Simulation summary

According to r2SCANh, Mg$_{32}$C$_{15}$As (Im$\bar{3}$m, no. 229) has a mass density of 2.62 g/cm3 and a ΔE vs. competing phases of 190 meV/atom.
At the r2SCAN+rVV10 level, ZnSn(BO$_{3}$)$_{2}$ (R$\bar{3}$, no. 148) shows a mass density of 5.25 g/cm3, a ΔE vs. competing phases of 6 meV/atom and a cohesive energy E$_{c}$ of 5.74 eV atom⁻¹.
According to r2SCAN, the niobium beryllium silicide Nb$_{2}$Be$_{3}$Si (Fmmm, no. 69) has an average volume per atom of 12.2 Å³/atom.
At the r2SCAN level, normal spinel ZnFe$_{2}$O$_{4}$ shows a shear modulus μ of 71 GPa and a Young's modulus of elasticity of 188 GPa. In experiments on it, the shear modulus is 62.5 GPa (single crystal, Hill average of ultrasonic elastic constants of Watanabe et al.).
According to the study of a defect (r2SCAN, against HSE06's band edges, with one trapped carrier's self-interaction removed), interstitial Ru (Ru$_{\mathrm{i}}$) in alumotantite (AlTaO$_{4}$) has an E$_{form}$ (mid-gap Fermi level, growth conditions favoring the defect) of 1.95 eV and a formation energy of the interstitial with the Fermi level at midgap, referenced to the pure element of 1.95 eV.
According to r2SCAN, the lanthanum tin oxide La$_{3}$SnO$_{2}$ (I4/mmm, no. 139) has a magnetization M of 0.00 Bohr magnetons per atom.
At the r2SCAN level, the Li-Pt-Zn compound LiPt$_{6}$Zn$_{2}$ (P4$_{2}$/mnm, no. 136) shows an average volume per atom of 14.4 Å³/atom.
At the r2SCAN level, orthorhombic Ni$_{4}$B$_{3}$ shows an average volume per atom of 8.2 Å³/atom. When it is measured, the volume is 8.36 Å³/atom (diffraction).